NdTlS2 (R-3m): calculated and measured properties

Lattice constant a
- calculated, DFT (PBEsol): 4.108 Å
- lab: 4.129 Å (diffraction)

Lattice constant c
- calculated, DFT (PBEsol): 21.8 Å
- lab: 22.22 Å (diffraction)